First-principles data

| crystal | space group | system | experimental value | method | remark | result |
|---|---|---|---|---|---|---|
| defect chalcopyrite CdAl$_2$S$_4$ | #82 | P = 6 GPa | - | DFT (PBEsol) | - | low-frequency dielectric constant 8 |
| KAgCl$_2$ | #164 | - | - | SCAN | - | calculated minimum direct energy gap 3.206 eV |
| Sc$_2$InGaO$_6$ | #164 | - | - | DFT (PBE) | - | bulk modulus K 153 GPa |
| demicheleite-(Cl) (BiSCl) | - | (001) in-plane biaxial strain of +1% | unstrained BiSCl (Pnma): volume = 25.79 Å³/atom (diffraction) | DFT-LDA | - | volume 24 Å^3/atom |
| Sn$_2$S$_3$Se | #44 | (001) in-plane biaxial strain of +0.75% | - | PBE+D3(BJ) | - | E$_{strain}$ 0.574 meV per atom; average in-plane normal stress (+ tensile, − compressive) 0.496 GPa |
| HfSiO$_4$ | #166 | +1.5% biaxial (0001) strain at constant perpendicular cell length | - | r2SCAN meta-GGA | - | calculated minimum direct energy gap 5.270 eV |
| YInN$_2$ | #166 | fixed ScInN$_2$ cell | - | MACE-MPA-0 (machine-learned potential) | without LO-TO splitting | highest-frequency Γ mode without LO–TO splitting 590 1/cm |
| InGaO$_3$ | #161 | (11$\bar{2}$0) in-plane biaxial strain of +1.5% | - | GLLB-SC | doubtful | directionally averaged hole effective mass (harmonic mean) 1.676 m0 |
| HfTiO$_4$ | #8 | (010) in-plane biaxial strain of +3% | - | DFT (PBE) | doubtful | directionally averaged hole effective mass (harmonic mean) 4.118 m0 |
| rock-salt HfN | Fm-3m | - | shear modulus = 141 GPa (isotropic average), Young's modulus = 420 GPa (ceramic, 298 K, stoichiometric, porosity unknown), C11 = 679 GPa (rock salt), C12 = 119 GPa (295 K, neutron scattering) | DFT-LDA | - | average DOS within approximately ±0.2 eV of the Fermi level 0.293 states/eV per atom; average band velocity magnitude at E$_F$ 11.24 10⁵ m/s; Voigt–Reuss–Hill shear modulus 180.6 GPa; aggregate Young's modulus Y (VRH) 453.7 GPa; elastic stiffness c11 694.7 GPa; elastic stiffness c12 116.9 GPa |
| rock-salt NdSe | Fm-3m | - | ordered moment = 1.57 μB (cubic, for Nd, 4.2 K) | AM05+SOC | - | average DOS within approximately ±0.2 eV of the Fermi level 4.793 states/eV per atom; average band velocity magnitude at E$_F$ 0.510 10⁵ m/s; highest spin magnetic moment among all atomic sites 3.395 μ_B |
| AuCu$_3$Sn$_4$ | #10 | (001) in-plane biaxial strain of +0.8% | - | DFT (PBE) | - | volume 21 Å^3/atom |
| Ni$_2$CuSn | #216 | P = 4 GPa | - | DFT (PBEsol) | - | calculated bandgap 0.0 eV |
| α-LiAlO$_2$ | #166 | P = 3 GPa | LiAlO2 (phase not stated) at ambient pressure: refractive index = 1.624 (at 589 nm, in the basal plane) | DFT (PBE) | - | lowest Γ-point phonon frequency excluding acoustic modes (imaginary reported as negative) 255.1 1/cm; average high-frequency dielectric constant 3.091; n$_∞$ (orientational average) 1.758; double refraction (n$_e$ − n$_o$) -0.057 |
| Y$_3$CdAlS$_7$ | #173 | - | - | r2SCAN meta-GGA | - | calculated minimum direct energy gap 2.699 eV |
| Ga2SeS | R3m | - | - | DFT-LDA | doubtful | average electron effective mass 0.35 m0 |
| Zn$_4$Ga$_2$O$_7$ | #194 | - | - | vdW-DF | - | average electron effective mass 0.21 m0 |
| Be$_5$Pd | #216 | - | - | r²SCAN+rVV10 | - | average DOS within approximately ±0.2 eV of the Fermi level 0.141 states/eV per atom |
| Ni$_4$FeRu$_3$ | #166 | - | - | LAK | - | calculated bandgap 0.0 eV |
| In$_2$GaAl$_3$P$_6$ | #8 | - | - | MACE-MPA-0 (machine-learned potential) | - | volume 23 Å^3/atom |
| Pb$_2$TiSnO$_6$ | #225 | +3% strain along [001], no Poisson relaxation | - | DFT (PBE) | - | average nearest-neighbor distance ⟨d$_{NN}$⟩ 2.172 Å; minimum distance from Sn to its nearest neighbors 2.076 Å; first-shell Sn bond distance (max.) 2.126 Å |
| CsYCd$_8$ | #12 | - | - | PET-OMat-S (machine-learned potential) | - | bulk modulus K 17 GPa |
| Ba$_2$SnTiO$_6$ | #99 | - | - | rigid-ion Morse (force field) | doubtful | energy relative to the Amm2 phase -3.96 meV per atom |
| CdZnTe$_2$ | #115 | - | - | DFT (PBE) | - | ρ$_{calc}$ 5.488 g cm⁻³; average nearest-neighbor distance ⟨d$_{NN}$⟩ 2.736 Å; unit-cell parameter a 4.509 Å; lattice constant c 6.445 Å; average distance from the Te site to its 4 nearest neighbors 2.773 Å |